Within HSE06, LiMn2Se4 in Fd-3m, cubic is found to have a largest spin moment on one atom of 3.999 μB. Within SCAN, CrN in I4/mmm, tetragonal (ε_biax = +1% in the (001) plane) is found to have a largest spin moment on one atom of 2.524 μB. When unstrained CrN (phase not stated) is measured, the ordered moment is 2.36 μB (for Cr, 4.2 K, low-temperature distorted phase, neutron diffraction). VO2 in Imma, orthorhombic was studied in PBEsol, where its largest spin moment on one atom equals 0.745 μB. Within PBE+U, Rb2TlVF6 in P-1, triclinic is found to have a largest spin moment on one atom of 1.890 μB. Bi2TiFeO6 in Amm2, orthorhombic was studied in RPBE, where its largest spin moment on one atom equals 3.174 μB. K3CrGe2O7 in C2/c, monoclinic was studied in r2SCAN, where its largest spin moment on one atom equals 2.830 μB. Within HSE06, Sr2RuSnO6 in P4/mbm, tetragonal is found to have a largest spin moment on one atom of 1.469 μB. Within PBE, K3Re2OBr10 in I4/mmm, tetragonal (uniaxial ε_[001] = -3%, ε⊥ = 0) is found to have a largest spin moment on one atom of 0.961 μB. Within PBE, PbMn5SeTe5 in P3m1, trigonal is found to have a largest spin moment on one atom of 4.341 μB. Mn2SnS4 in Cmmm, orthorhombic (ε_biax = +1.2% in the (001) plane) was studied in PBEsol, where its largest spin moment on one atom equals 4.094 μB, its energy relative to the unstrained cell equals 1.613 meV/atom and its mean in-plane stress, positive in tension equals 1.279 GPa. Within r2SCAN, MoVO3F2 in Cmcm, orthorhombic is found to have a largest spin moment on one atom of 2.470 μB. Within HSE06, CuCrHfSe4 in P2/m, monoclinic (uniaxial ε_[001] = +2%, ε⊥ = 0) is found to have a largest spin moment on one atom of 3.122 μB. Within r2SCAN, Cr3BTeO9 in P6_3, hexagonal is found to have a largest spin moment on one atom of 2.910 μB. Within HSE06, CuWO4 in P-1 is found to have a largest spin moment on one atom of 0.759 μB. As measured, it has an ordered moment of 0.67 μB (for Cu). CaCo4O8 in R-3m, rhombohedral was studied in PBE, where its largest spin moment on one atom equals 0.435 μB. Within HSEsol, InMnCl3 in R3m, rhombohedral (remark: not the ground state) is found to have a largest spin moment on one atom of 4.559 μB. Within SCAN, a nanosheet of NiI2 (remark: not the ground state) is found to have a largest spin moment on one atom of 1.390 μB. Ba2TaOsO6 in P4/mmm, tetragonal was studied in rSCAN (remark: doubtful), where its largest spin moment on one atom equals 0.827 μB. LiAg2CrO3 in P4_2/mnm, tetragonal was studied in PBE+U, where its largest spin moment on one atom equals 2.920 μB. SrPtCoAs2 in P21/c was studied in PBE, where its largest spin moment on one atom equals 0.020 μB. Within PBEsol, NaLaMn2O6 in P4/mmm, tetragonal (under uniaxial strain of +1.6% in the [110] direction) (remark: not the ground state) is found to have a largest spin moment on one atom of 2.634 μB, an energy relative to the unstrained cell of 2.100 meV/atom and a uniaxial stress, positive in tension of 4.137 GPa. Within RPBE, TiHf2VO8 in P2 is found to have a largest spin moment on one atom of 0.960 μB. Within RPBE, MnS in R-3m, rhombohedral is found to have a largest spin moment on one atom of 4.023 μB. Experimentally, MnS (α, Fm-3m) has an ordered moment of 5 μB (for Mn, low temperature, neutron diffraction). LaFeSe3 in Pm-3m was studied in HSE03, where its largest spin moment on one atom equals 3.761 μB.